Computed values

Q: What does MACE-MPA-0 (machine-learned potential) give for magnesium aluminum gallium selenide (Mg₃AlGaSe₆) (space group #160)?
A: The volume is 25 Å³ per atom.

Q: What does HSEsol give for the Sc-Au-Cu-Pd compound Sc₄Au₆CuPd (space group #107)?
A: The volume is 17 Å³ per atom.

Experiment gives SrO (Fm-3m) a volume of 14.99 Å³/atom (diffraction).
Task: estimate the DFT (LDA) result for strontium monoxide (space group #194) (hexagonal wurtzite as starting point).
Answer: volume 19 Å³ per atom

Q: What does DFT-PBEsol give for the Mg-Sc-Cu-Zn compound MgScCuZn (space group #216)?
A: The volume is 16 Å³ per atom.

Q: What does rev-vdW-DF2 give for CsInBr2 (space group R-3m) (+1.5% biaxial strain in the (0001) plane)?
A: The volume is 43 Å³ per atom.

Task: estimate the DFT-r2SCAN result for the Ti-Cu-Al compound TiCuAl₂ (space group #123).
Answer: volume 14 Å³ per atom

Task: estimate the SevenNet-l3i5 (machine-learned potential) result for AlGaHgS₃Se (space group #1) (biaxial ε_∥ = -1%, (010) plane).
Answer: volume 24 Å³ per atom

Q: What does DFT-r2SCAN give for barium bismuth oxide (Ba₂Bi₂O₅) (space group #123)?
A: The volume is 18 Å³ per atom.

Task: estimate the GFN1-xTB (tight binding) result for ordered In₀.₅Al₀.₅P (space group #115) (biaxial ε_∥ = +1.5%, (100) plane).
Answer: volume 24 Å³ per atom

Task: estimate the DFT-PBEsol result for manganese iron gold carbide (MnFe₃Au₂C₂) (space group #6).
Answer: volume 11 Å³ per atom

Task: estimate the r2SCAN+rVV10 result for ordered ZrGe₀.₅Si₀.₅O₄ (space group #12).
Answer: volume 11 Å³ per atom

Q: What does GAM give for the Au-In-Sn compound Au₆InSn (space group #187) (remark: doubtful: it relaxed to a cell whose proportions differ from the given one's by over 8%)?
A: The volume is 20 Å³ per atom.